{"compound": "AlGaBaSe4", "space_group": "P4/nbm", "method": "r²SCAN+D3(BJ)-ATM+SOC", "calculated direct band gap [eV]": 2.551}
{"compound": "AuCoSr2C", "space_group": "P4/mmm", "method": "hybrid DFT (HSE06)", "calculated band gap [eV]": 0.00}
{"compound": "PbHg2GeP4", "space_group": "I-4", "method": "DFT-PBEsol", "elastic stiffness constant C44 [GPa]": 40.47, "ν (Hill average)": 0.301, "longitudinal sound velocity vl (polycrystalline) [km/s]": 3.913, "transverse sound velocity vt of the polycrystalline aggregate [km/s]": 2.087, "elastic Debye temperature θD [K]": 239.8}
{"compound": "VS", "space_group": "Pnma", "system": "[001]–[100] shear strain: +1.5%", "method": "PBEsol+DMFT", "calculated band gap [eV]": 0.00}
{"compound": "PdGe", "space_group": "P213", "system": "at 5 GPa", "method": "DFT (LDA)", "density of states N(E) averaged over approximately EF ± 0.2 eV [states/eV per atom]": 0.324}
{"compound": "HfNi2B2", "space_group": "I4/mmm", "method": "DFT (r2SCAN)", "ρ0 × λ (∥ c) [10⁻¹⁶ Ω m²]": 6.779}
{"compound": "Ga5In3P2As6", "space_group": "R3m", "method": "r²SCAN+D4", "calculated band gap [eV]": 0.36}
{"compound": "PdCsI3", "space_group": "C2/m", "method": "DFT (LDA)", "average volume per atom [A^3/atom]": 39.1}
{"compound": "InRbSe", "space_group": "Cmcm", "system": "+2% [010] uniaxial strain", "method": "DFT (r2SCAN)", "remark": "without LO-TO splitting", "highest-frequency Γ mode without LO–TO splitting [cm^-1]": 181}
{"compound": "Al2CuAg", "space_group": "I-4m2", "system": "lattice fixed to that of AgCuZn2", "method": "HISS+SOC", "calculated band gap [eV]": 0.00}
{"compound": "Ru2VTiSi4", "space_group": "P4/mmm", "system": "lattice fixed to that of TiVNi2Si4", "method": "hybrid DFT (HSE06)", "total magnetic moment per atom [μB per atom]": 0.22}
{"compound": "β-NaFeO2-type ZnGeN2", "system": "(001)-plane biaxial strain: +2.25%", "method": "DFT (r2SCAN)", "average volume per atom [A^3/atom]": 11.7, "observed": "unstrained ZnGeN2 (Pna21): volume = 11.40 Å³/atom (diffraction)"}
{"compound": "Al2PtHf6", "space_group": "P-62m", "system": "(11-20)-plane biaxial strain: -1%", "method": "HISS", "calculated band gap [eV]": 0.00}
{"compound": "Sn2Cu2Ni", "space_group": "P-6m2", "method": "hybrid DFT (HSE06)", "remark": "without LO-TO splitting", "highest-frequency Γ mode without LO–TO splitting [cm^-1]": 238}
{"compound": "In4YN5", "space_group": "I-4m2", "method": "hybrid DFT (HSE06)", "calculated band gap [eV]": 0.95}
{"compound": "CdAuLaSb2", "space_group": "P3m1", "system": "lattice fixed to that of LaAuZnSb2", "method": "DFT (r2SCAN)", "remark": "without LO-TO splitting", "highest-frequency Γ mode without LO–TO splitting [cm^-1]": 168}
{"compound": "Ni4CdSc", "space_group": "F-43m", "system": "-1% [001] uniaxial strain", "method": "hybrid DFT (HSE06)", "average volume per atom [A^3/atom]": 13.2}
{"compound": "Al7CdLa2", "space_group": "P4mm", "method": "DFT-PBEsol", "elastic stiffness constant C44 [GPa]": 36.67, "ν (Hill average)": 0.314, "longitudinal sound velocity vl (polycrystalline) [km/s]": 5.002, "transverse sound velocity vt of the polycrystalline aggregate [km/s]": 2.606, "elastic Debye temperature θD [K]": 313.9}
{"compound": "RbHgInBr6", "space_group": "P312", "method": "DD-PBE0", "calculated direct band gap [eV]": 4.505}
{"compound": "AlAu2Mg2", "space_group": "C2/m", "method": "LAK", "density of states N(E) averaged over approximately EF ± 0.4 eV [states/eV per atom]": 0.270}
{"compound": "Al2In3P4Sb", "space_group": "R3m", "method": "M05", "calculated direct band gap [eV]": 1.715}
{"compound": "Mg2Sc2Cu3Zn", "space_group": "P-4m2", "method": "DFT-PBEsol", "average volume per atom [A^3/atom]": 16.0}
{"compound": "Au2TiYGe2", "space_group": "P3m1", "method": "DFT-PBEsol", "softest optical mode frequency at q = 0 (negative if unstable) [cm^-1]": 35.70}
{"compound": "PtSnHfSe6", "space_group": "R3", "system": "(0001)-plane biaxial strain: +1.2%", "method": "r²SCAN+D3(BJ)", "remark": "without LO-TO splitting", "highest-frequency Γ mode without LO–TO splitting [cm^-1]": 225}
{"compound": "ZnCd2MgTe4", "space_group": "Cm", "method": "BEEF-vdW", "longitudinal sound velocity vl (polycrystalline) [km/s]": 3.242, "transverse sound velocity vt of the polycrystalline aggregate [km/s]": 1.643, "elastic Debye temperature θD [K]": 167.8}
{"compound": "ZnCu2SiSe2Te2", "space_group": "Fmm2", "system": "-1% [001] uniaxial strain", "method": "LDA+U", "average volume per atom [A^3/atom]": 22.6}
{"compound": "InGa2AlP4", "space_group": "P3m1", "method": "GFN1-xTB (tight binding)", "average volume per atom [A^3/atom]": 22.9}
{"compound": "CdZnTe2", "space_group": "P3m1", "method": "DFT (r2SCAN)", "density [g/cm3]": 5.639, "average distance from each atom to its closest neighbor [Å]": 2.719, "lattice parameter a [Å]": 4.460, "c lattice constant [Å]": 22.20, "average distance from the Te site to its 4 nearest neighbors [Å]": 2.748}
{"compound": "B20 CoSi", "system": "under uniaxial strain of +3% in the [111] direction, other dimensions fixed", "method": "vdW-DF2", "E_strain [meV per atom]": 8.525, "stress along the uniaxial loading direction (positive for tension) [GPa]": 7.631}
{"compound": "AuLaSrS3", "space_group": "Cmcm", "method": "hybrid DFT (HSE06)", "remark": "without LO-TO splitting", "highest-frequency Γ mode without LO–TO splitting [cm^-1]": 286}
{"compound": "CsClI6", "space_group": "R-3m", "method": "DFT (r2SCAN)", "transverse sound velocity vt of the polycrystalline aggregate [km/s]": 0.892, "elastic Debye temperature θD [K]": 81.99}
{"compound": "Mo2ZrS8", "space_group": "C2/m", "method": "r²SCAN+D3(BJ)", "density [g/cm3]": 3.588, "average distance from each atom to its closest neighbor [Å]": 2.237, "lattice parameter a [Å]": 10.90, "length of lattice vector b [Å]": 7.442, "c lattice constant [Å]": 6.177, "angle between the a and c axes of the conventional cell [°]": 94.64}